B5PAs3Sb [R3m] was studied in PET-OMat-S+D3(BJ) (machine-learned potential), where its atomic volume equals 14.0 Å^3/atom. Cs3RbPd2Te4 [C2] was studied in PBEsol, where its atomic volume equals 36.4 Å^3/atom. Within PBEsol, AgCdCl3 [C2/m] is found to have a bulk elastic modulus of 26 GPa. EuGe2-type barium disilicide (+0.75% isotropic strain within the (10-10) plane) was studied in SevenNet-0 (machine-learned potential), where its atomic volume equals 25.7 Å^3/atom. Measurements on unstrained BaSi2 (P-3m1) find a volume of 25.20 Å³/atom (diffraction). BaAgSi [P6_3/mmc] was studied in PET-OMat-S (machine-learned potential), where its bulk elastic modulus equals 42 GPa. Within HSE06, CGe8Si3 [P3m1] is found to have a density of states within about 0.4 eV of the Fermi energy of 0.055 states/eV per atom, a Hill shear modulus of 54.66 GPa, an E_VRH of 135.4 GPa, an elastic constant C11 of 155.8 GPa, an elastic constant C12 of 60.38 GPa and an elastic constant C13 of 31.86 GPa. NbMoSi2 [Imm2] (on the lattice of NbMoAs2) was studied in PBEsol, where its electrical resistivity at 300 K equals 45.7 μΩ·cm. Within PBEsol+DMFT, ordered Mo0.5W0.5Te2 [Pmm2] is found to have a largest lasting magnetic moment of any d shell in the paramagnetic regime of 0.000 Bohr magnetons and a maximum equal-time d-shell moment of 1.779 Bohr magnetons. Pt4NiPd3Si4 [I-42m] was studied in mBEEF (remark: doubtful: it includes the strain energy of another functional's geometry), where its heat of formation equals -0.62 eV atom⁻¹. Within r2SCAN, carobbiite (potassium fluoride) is found to have a mean phonon thermal conductivity κph at a temperature of 300 K of 6.674 W/mK and an average lattice thermal conductivity of the isotopically pure crystal at 300 K of 6.734 W/mK. When it is measured, the thermal conductivity is 7.11 W/(m K) (273 to 293 K, at either 0 C or 20 C). Within PET-MAD-S 1.6 (machine-learned potential), Y3ScC2 [R-3m] is found to have an atomic volume of 22.0 Å^3/atom. Within rSCAN, CaCdAg4 [F-43m] is found to have a calculated band-gap energy of 0.00 eV. Within SOGGA, CuCdGaS3 [Cm] is found to have an electron effective mass m* of 0.09 mₑ. Ag3Al5 [P2/m] was studied in HSE06, where its calculated band-gap energy equals 0.00 eV. Within HSE06, Sn2SSeTe2 [R3m] is found to have a density of states within about 0.2 eV of the Fermi energy of 0.474 states/eV per atom. Within r2SCAN, K2RbBiF6 [R3] ((11-20) biaxial strain, ε∥ = +3%, ε⊥ = 0) is found to have an average nearest-neighbor distance of 2.405 Å, a minimum first-shell distance around K of 2.655 Å and a maximum distance from K to its first-shell neighbors of 2.777 Å. Sc2HfIr3 [P2/m] was studied in rev-vdW-DF2, where its density of states within about 0.4 eV of the Fermi energy equals 0.431 states/eV per atom. Zn2AlBiO6 [R3] was studied in LDA, where its calculated lowest direct band-gap energy E_dir equals 1.079 eV. barium tetrafluorostannate (BaSnF4) [Amm2] was studied in PET-MAD-S 1.6 (machine-learned potential), where its lowest q = 0 optical phonon frequency ν_opt (minus sign if imaginary) equals 94.11 cm^-1. CaGa2Te4 [P-42m] was studied in PBEsol, where its elastic constant C11 equals 34.93 GPa, its elastic constant C12 equals 34.10 GPa, its elastic constant C13 equals 18.07 GPa, its elastic constant C33 equals 33.97 GPa and its elastic constant C44 equals -4.13 GPa. VPd2 [Cmcm] was studied in r2SCAN, where its atomic volume equals 14.3 Å^3/atom. When VPd2 (Immm) is measured, the volume is 14.18 Å³/atom (diffraction). Within r2SCAN, ordered ZnSe0.4Te0.6 [I-4m2] is found to have a hole effective mass (harmonic mean over directions) of 0.250 mₑ. TlLaSTe [R3m] was studied in vdW-DF3-opt2, where its heat of formation equals -1.38 eV atom⁻¹. Within HSE06, CGe2Si2 [R3m] is found to have an atomic volume of 16.9 Å^3/atom.